DFT results

- C-type samaria: DFT-r2SCAN G 58 GPa, tensile modulus 152 GPa [observed: Young's modulus = 183 GPa (cubic); Sm2O3 (C2/m): shear modulus = 54.8 GPa (polycrystal, room-temperature moduli extrapolated linearly to zero porosity)]
- Zr3PS4 [R-3m]: DFT-r2SCAN G 22 GPa, tensile modulus 54 GPa
- Co2NiGe6 [Immm]: DFT-r2SCAN G 46 GPa, tensile modulus 125 GPa
- Ti8Mo3Ge4C9 [R-3m]: DFT-PBEsol G 136 GPa, tensile modulus 336 GPa
- Hf5Ge3B [P63/mcm]: DFT-r2SCAN G 102 GPa, tensile modulus 249 GPa
- K3InSb2 [P21/c]: r2SCAN+rVV10 G 12 GPa, tensile modulus 31 GPa
- Ti5CuAl4 [P4/m]: DFT-r2SCAN G 69 GPa, tensile modulus 173 GPa
- FeNi9Ga2 [P-3m1]: DFT-r2SCAN G 100 GPa, tensile modulus 258 GPa
- Ti6C5 [P3112]: DFT-r2SCAN G 173 GPa, tensile modulus 410 GPa
- coloradoite (mercury telluride): r2SCAN+rVV10 G 13 GPa, tensile modulus 36 GPa [observed: shear modulus = 14.7 GPa, Young's modulus = 39.4 GPa (290 K, Hill average from single-crystal stiffnesses)]
- KAlO(TeO3) [Cmc21]: DFT-r2SCAN G 17 GPa, tensile modulus 42 GPa
- Ag6CuMn5F36 [P-1]: r2SCAN+U G 14 GPa, tensile modulus 36 GPa